Simulation summary

* monoclinic ordered AlP₀.₂₅As₀.₅Sb₀.₂₅ (Pm), (010) biaxial strain, ε∥ = -2.25%, ε⊥ = 0: PET-OMAD-S (machine-learned potential) (remark: without LO-TO splitting) highest zone-center phonon 438 cm⁻¹
* SrTiO3 (Pm-3m), at 20 GPa: GW (G0W0 from PBE) computed band gap 3.6 eV; vs expt.: SrTiO3 (perovskite, Pm-3m) at ambient pressure: band gap 3.3 eV
* alpha-GaPO4 (P3121): HSE06@PBE computed smallest direct gap 6.691 eV; vs expt.: band gap 7.1 eV
* triclinic Ca₅V₅O₁₄ (P1): PBE+U volume 13 Å³ per atom
* trigonal PtCu₂ (P3̄m1): DFT (PBE) density of states within about 0.2 eV of the Fermi level 0.346 states/eV per atom, mean Fermi velocity 8.457 10⁵ m/s
* HfZr3O8 (Amm2), +2.25% uniaxial strain along [010]: DFT (PBE) electron effective mass 0.86 electron masses
* Ca2FeO3Cl, sheet, -2% biaxial strain in its plane: DFT (r2SCAN) density of states within about 0.2 eV of the Fermi level 0.182 states/eV per atom, spin polarisation near the Fermi level -63.42 %, largest spin moment on one atom 3.849 μB
* rhombohedral LiCu₃O₂ (R3̄m): DFT (PBEsol) density 5.109 g/cm³, mean distance to the nearest neighbour 1.820 Å, lattice constant a 5.928 Å, lattice constant c 7.356 Å, mean distance from the Li site to its 2 nearest neighbours 1.812 Å
* GaAlN2 (R-3m): GW (G0W0 from PBEsol) computed smallest direct gap 4.243 eV
* monoclinic KLaSiS₄ (P2₁/m): DFT (r2SCAN) shortest distance from La to its first shell of neighbours 2.888 Å, longest distance from La to its first shell of neighbours 2.989 Å
* triclinic PtPb₃P₂ (P1): PET-OMat-S (machine-learned potential) shear modulus (Hill average) 15.67 GPa, Young's modulus (Hill average) 42.56 GPa, Poisson's ratio (Hill average) 0.358, longitudinal speed of sound in a polycrystal 2.781 km/s, transverse speed of sound in a polycrystal 1.306 km/s, elastic Debye temperature 146.8 K
* tetragonal CdCoO₃ (P4/mmm), initial structure: P4/mmm: DFT (PBEsol) (remark: doubtful) lattice constant a 3.604 Å, lattice constant c 3.941 Å
* orthorhombic ordered In₀.₂₅Ga₀.₇₅As₀.₅Sb₀.₅ (Amm2), +3% (010) biaxial strain: DFT (PBE) energy relative to the unstrained cell 14.68 meV/atom, mean in-plane stress, positive in tension 2.710 GPa
* Ca4CI4 (I4/mmm): DFT-LDA volume 27 Å³ per atom
* GeGaInTe4 (I-4m2): rev-vdW-DF2 computed band gap 0.0 eV
* tetragonal lutetium tantalate (P4̄m2): SevenNet-0 (machine-learned potential) (remark: without LO-TO splitting) highest zone-center phonon 678 cm⁻¹